Calculated properties

1. tantalum disilicide [Pnma, #62]: DFT-r2SCAN cell volume per atom 15.2 Å3/atom [observed: TaSi2 (P6422): volume 14.47 Å³/atom (diffraction)]
2. Be₂IrO₆Zn [R3̄, #148]: MACE-MPA-0 (machine-learned potential) bulk elastic modulus 137 GPa
3. BiPt₃Sb₂ [Cmcm, #63]: DFT-HSE06 formation enthalpy -0.49 eV per atom
4. Cd₂FeRh₄Zn [P4/mmm, #123]: rVV10 (remark: not the ground state) cell volume per atom 15.5 Å3/atom
5. AuCoLa₂Mg [P4/mmm, #123]: DFT-r2SCAN formation enthalpy -0.27 eV per atom
6. chromic oxide [Immm, #71], up-up-down spin configuration: WC largest single-site spin moment (m_max) 2.727 μB, energy relative to the ferromagnetically initialized state -52.09 meV per Cr atom [observed: Cr2O3 (R-3c): ordered moment 2.76 μB (for Cr, extrapolated to 0 K)]
7. AgAl₆NiRu₂ [Amm2, #38]: DFT (LDA) (remark: doubtful: it includes the strain energy of another functional's geometry) formation enthalpy -0.48 eV per atom
8. BaPb₂S₄Sr [P2/m, #10]: WC (remark: doubtful) hole effective mass (harmonic mean over directions) 0.379 m_0
9. K2SnF6 [Fm-3m]: vdW-DF-cx calculated band gap 5.70 eV
10. Ge₂Nb₂PdPt [Pmc2₁, #26]: DFT-PBEsol formation enthalpy -0.59 eV per atom
11. CrHfN₄Ti₂ [Cmmm, #65]: DFT-PBEsol bulk elastic modulus 289 GPa
12. C₁₈H₁₀Cl₂As₂O₄ [P2₁/c, #14]: r2SCAN+D3(BJ) avg. 1NN shell distance (As site) 1.897 angstrom
13. ordered Cs₁.₅Na₁.₅As [P3m1, #156]: SG4 formation enthalpy -0.26 eV per atom
14. AlBN₂ [R3m, #160], keeping the GaBN₂ lattice: SCAN CBM effective mass 0.43 m_0
15. rhombohedral BFO, under +6.75% shear between [11̄00] and [0001]: DFT (LDA) largest single-site spin moment (m_max) 3.823 μB [observed: BiFeO3 (R3c): ordered moment 3.9 μB (for Fe, give or take 0.2, including the spin that spreads onto neighbouring oxygen, at 5 K, by inelastic neutron scattering, on a single crystal)]
16. HfZr2Se6 [P-31c], +2% biaxial strain in the (0001) plane: HSE06+D3(BJ) calculated minimum direct energy gap 1.739 eV
17. BaGaO₆Ti₂ [Cm, #8]: AM05 magnetic moment per atom 0.08 μB per atom
18. NiAuAl4 [P3m1], on the lattice of NiCuAl4: DFT-PBEsol reflectance (589 nm) 69.64 %, index of refraction at 589 nm 2.581, extinction coefficient at 589 nm 4.602, index of refraction at 193 nm 0.782, extinction coefficient at 193 nm 2.148
19. BeCd₃Te₄ [I4̄2m, #121]: DFT-HSE06 lattice parameter along the a axis 6.329 angstrom, unit cell dimension c 12.58 angstrom, ρ 5.646 g/cm3, mean nearest-neighbor separation 2.604 angstrom, shortest bond length from Cd to its first coordination sphere 2.826 angstrom, d_max from Cd to its first coordination shell 2.857 angstrom
20. CaCu6As2 [P4/mmm]: LDA (VWN) electronic density of states near the Fermi level (within about 0.2 eV) 0.333 states/eV per atom
21. Al₆CoCuPt₄ [I4/mmm, #139], +0.5% (001) biaxial strain: DFT-r2SCAN out-of-plane strain ε⊥ for the (001) orientation -0.713 %
22. CdSe₃Te₂Zn₄ [Cm, #8]: DFT-PBEsol lowest zone-centre optic mode frequency (negative when imaginary) 35.43 cm-1
23. Cu₃MoTi₃ [R3m, #160], at a pressure of 1.5 GPa: DFT-r2SCAN relative volume change -1.067 %
24. Co₂Rh₃Ru₃ [Pmm2, #25]: BEEF-vdW (remark: doubtful) cell volume per atom 13.4 Å3/atom